Computed values

## monoclinic potassium ytterbium tungstate
r²SCAN results
mean atomic volume: 13 A^3/atom

## B6Na3O13V [P212121]
revPBE results
remark: it relaxed far from the starting structure
mean atomic volume: 12 A^3/atom
measured: volume 10.77 Å³/atom (273 K, diffraction)

## tetragonal potassium borohydride
SCAN results
mean atomic volume: 12 A^3/atom
measured: volume 12.01 Å³/atom (diffraction)

## CdCsSe3Sm [Cmcm]
MS2 results
mean atomic volume: 32 A^3/atom
measured: volume 31.66 Å³/atom (153 K, diffraction)